HSE12s gives MAX-phase AlTi2N (+2.25% [0001]/[11-20] shear strain) a density of states within about 0.2 eV of the Fermi level of 0.367 states/eV per atom, an energy relative to the unstrained cell of 2.904 meV/atom and a shear stress of 3.248 GPa. PET-OMAD-S (machine-learned potential) predicts that Al3GaB2As6 (#156) has an elastic constant C44 of 38.85 GPa, a Poisson's ratio (Hill average) of 0.267, a Vickers hardness (empirical estimate) of 6.655 GPa, a longitudinal speed of sound in a polycrystal of 5.629 km/s, a transverse speed of sound in a polycrystal of 3.173 km/s and an elastic Debye temperature of 389.4 K. PET-OMat-S (machine-learned potential) predicts that Sc4HfTiIn6 (I4/mmm) has a volume of 21.8 Å³ per atom. GW (G0W0@HSE06) predicts that Sc2SiGeSe6 (#146) has a calculated band gap of 2.51 eV. PBEsol+DMFT gives MoLa6S12 (#148) a calculated band gap of 0.00 eV. LDA predicts that chalcopyrite CdSiP2 (+2% (100) biaxial strain, out-of-plane dimension fixed) has an energy relative to the unstrained cell of 9.054 meV/atom and a mean in-plane stress, positive in tension of 3.533 GPa. PBEsol gives MgScAuPt (P4mm) (on the lattice of MgScIrPt) a resistivity times mean free path, ρλ (in the basal plane) of 9.912 10⁻¹⁶ Ω m² and a resistivity times mean free path, ρλ (along c) of 8.009 10⁻¹⁶ Ω m². WC gives chalcopyrite InAgTe2 a volume of 33.7 Å³ per atom. When InAgTe2 (I-42d) is measured, the volume is 33.02 Å³/atom (diffraction). SevenNet-0 (machine-learned potential) predicts that trigonal BaSi2 (biaxial ε_∥ = +0.75%, (10-10) plane) has a volume of 25.7 Å³ per atom. When unstrained BaSi2 (P-3m1) is measured, the volume is 25.20 Å³/atom (diffraction). HSE06 gives GaCdBa (#194) a volume of 30.9 Å³ per atom. MACE-MPA-0 (machine-learned potential) gives zinc-blende ZnO (biaxial ε_∥ = +0.8%, (110) plane) a volume of 12.5 Å³ per atom. When unstrained ZnO (P63mc) is measured, the volume is 11.80 Å³/atom (diffraction). PET-MAD-S 1.6 (machine-learned potential) gives K3RbGe2As4 (Cm) an energy of formation of -0.52 eV per atom.